rutile ZnF2 (P42/mnm): theory against experiment

### C11
| source | value | notes |
|---|---|---|
| lab | 125.5 GPa | - |
| PBE+D3 | 116 GPa | calculated |
| HSE | 126 GPa | calculated |
| revTPSS | 126 GPa | calculated |
| rev-vdW-DF2 | 120 GPa | calculated |
| r2SCAN+D4 | 132 GPa | calculated |
| PBE0 | 127 GPa | calculated |
| r²SCAN | 133 GPa | calculated |
| AM05 | 121 GPa | calculated |
| BLYP | 106 GPa | calculated |
| LDA | 138 GPa | calculated |
| vdW-DF2 | 109 GPa | calculated |
| GGA-PBE | 111 GPa | calculated |
| GGA-PBEsol | 126.5 GPa | calculated |
| HSEsol | 139 GPa | calculated |

### Band gap
| source | value | notes |
|---|---|---|
| lab | 7.0 eV | - |
| GGA-PBEsol | 3.38 eV | calculated |
| LDA | 3.35 eV | calculated |
| r²SCAN | 4.28 eV | calculated |
| mBJ | 6.57 eV | calculated |
| optB88-vdW | 3.56 eV | calculated |
| LDA (VWN)+U | 3.39 eV | calculated |
| BEEF-vdW | 3.76 eV | calculated |
| GW (G₀W₀@PBEsol) | 7.06 eV | calculated |
| r2SCAN+D4 | 4.28 eV | calculated |
| r2SCAN+D3 | 4.28 eV | calculated |
| GGA-PBE | 3.51 eV | calculated |
| GW (G₀W₀@r2SCAN) | 7.96 eV | calculated |
| an optimally tuned hybrid with spin-orbit coupling | 9.12 eV | calculated |
| PBE0 | 6.86 eV | calculated |

### Bulk modulus
| source | value | notes |
|---|---|---|
| lab | 109.57 GPa | rutile, 298 K, isothermal, Hill average of single-crystal constants, ultrasonic pulse |
| lab | 105.2 GPa | adiabatic |
| GGA-PBEsol | 112 GPa | calculated |
| SCAN | 124 GPa | calculated |
| r²SCAN | 117 GPa | calculated |
| LDA | 128 GPa | calculated |
| HSE | 108 GPa | calculated |
| GGA-PBE | 95.8 GPa | calculated |
| PBE0 | 109 GPa | calculated |
| HSEsol | 120 GPa | calculated |
| RPBE | 78.2 GPa | calculated |
| vdW-DF2 | 94.7 GPa | calculated |
| revPBE | 81.9 GPa | calculated |
| RPA, on the r2SCAN structure | 111 GPa | calculated |
| PBEsol, Reuss's bound at 300 K, on the crystal relaxed again in that | 102 GPa | calculated |
| r2SCAN, Reuss's bound at 300 K | 110 GPa | calculated |

### C66
| source | value | notes |
|---|---|---|
| lab | 80.7 GPa | - |
| r²SCAN | 85.8 GPa | calculated |
| BLYP | 68.7 GPa | calculated |
| GGA-PBEsol | 81.3 GPa | calculated |
| SCAN | 89.8 GPa | calculated |
| optB86b-vdW | 79.9 GPa | calculated |
| r2SCAN0 | 91.4 GPa | calculated |
| vdW-DF-cx | 80 GPa | calculated |
| optB88-vdW | 79.5 GPa | calculated |
| LDA | 92 GPa | calculated |
| GGA-PBE | 72.3 GPa | calculated |
| PBE0 | 81.9 GPa | calculated |
| r2SCANh | 88.1 GPa | calculated |
| HSE | 81.2 GPa | calculated |
| revPBE | 64.8 GPa | calculated |

### Debye temperature
| source | value | notes |
|---|---|---|
| lab | 416.7 K | rutile, 296 K, from elastic constants, from Hill average sound velocities at room temperature, ultrasonic pulse |
| lab | 416.9 K | rutile, 298 K, from elastic constants, Hill average of single-crystal constants |
| lab | 280 K | rutile, powder, effective value, low temperature, Mössbauer and specific heat |
| lab | 294 K | rutile, from Moessbauer effect, Zn-67 Moessbauer |
| r²SCAN | 408 K | calculated |
| GGA-PBEsol | 398 K | calculated |
| SevenNet-l3i5 (machine-learned potential) | 383.5 K | calculated |
| GGA-PBE | 382.2 K | calculated |

### Thermal expansion at 300 K
| source | value | notes |
|---|---|---|
| lab | 9.8 10⁻⁶/K | - |
| GGA-PBEsol | 6.894 10⁻⁶/K | calculated |

### Shear modulus
| source | value | notes |
|---|---|---|
| lab | 39.4 GPa | - |
| lab | 39.33 GPa | rutile, 298 K, Hill average of single-crystal constants, ultrasonic pulse |
| lab | 39.37 GPa | rutile, 296 K, Hill average from single-crystal elastic constants, ultrasonic pulse |
| OFR2 | 29.4 GPa | calculated |
| HSE | 38.6 GPa | calculated |
| r2SCANh | 38.7 GPa | calculated |
| r2SCAN+D4 | 36.3 GPa | calculated |
| vdW-DF3-opt2 | 34.1 GPa | calculated |
| PBE0 | 38.8 GPa | calculated |
| GGA-PBEsol | 35.33 GPa | calculated |
| SevenNet-l3i5 (machine-learned potential) | 32.61 GPa | calculated |
| GGA-PBE | 33.7 GPa | calculated |
| LDA | 34.7 GPa | calculated |
| r²SCAN | 37.6 GPa | calculated |
| vdW-DF2 | 31.5 GPa | calculated |
| optB88-vdW | 33.8 GPa | calculated |
| HSEsol | 40.5 GPa | calculated |

### C44
| source | value | notes |
|---|---|---|
| lab | 39.5 GPa | - |
| HSE | 37.2 GPa | calculated |
| HSEsol | 39.5 GPa | calculated |
| rev-vdW-DF2 | 33.7 GPa | calculated |
| LDA | 37.6 GPa | calculated |
| BLYP | 30.5 GPa | calculated |
| GGA-PBE | 31.7 GPa | calculated |
| r2SCAN+D3 | 38.4 GPa | calculated |
| RPBE | 28.3 GPa | calculated |
| r2SCANh | 39.2 GPa | calculated |
| PBE0 | 37.5 GPa | calculated |
| OFR2 | 34.2 GPa | calculated |
| r²SCAN | 37.7 GPa | calculated |
| MS2 | 34.8 GPa | calculated |
| GGA-PBEsol | 34.63 GPa | calculated |

### C33
| source | value | notes |
|---|---|---|
| lab | 192.2 GPa | - |
| r²SCAN | 206 GPa | calculated |
| HSEsol | 215 GPa | calculated |
| LAK | 206 GPa | calculated |
| revTPSS | 191 GPa | calculated |
| GGA-PBE | 179.8 GPa | calculated |
| BEEF-vdW | 168 GPa | calculated |
| r2SCAN+D3 | 208 GPa | calculated |
| r2SCAN0 | 218 GPa | calculated |
| HSE | 199 GPa | calculated |
| PBE0 | 201 GPa | calculated |
| revPBE+D3 | 175 GPa | calculated |
| GGA-PBEsol | 198.7 GPa | calculated |
| LDA | 223 GPa | calculated |
| HSE06+D3 | 204 GPa | calculated |

### Lattice constant c
| source | value | notes |
|---|---|---|
| lab | 3.133 Å | tetragonal |
| lab | 3.134 Å | 293 K, diffraction |
| lab | 3.131 Å | - |
| vdW-DF2 | 3.236 Å | calculated |
| LAK | 3.152 Å | calculated |
| GGA-PBEsol | 3.132 Å | calculated |
| PBE0 | 3.141 Å | calculated |
| HSE | 3.143 Å | calculated |
| BEEF-vdW | 3.197 Å | calculated |
| OFR2 | 3.124 Å | calculated |
| revPBE | 3.196 Å | calculated |
| GGA-PBE | 3.179 Å | calculated |
| HSE06+D3 | 3.135 Å | calculated |
| rev-vdW-DF2 | 3.161 Å | calculated |
| optB86b-vdW | 3.157 Å | calculated |
| r²SCAN | 3.13 Å | calculated |
| rVV10 | 3.189 Å | calculated |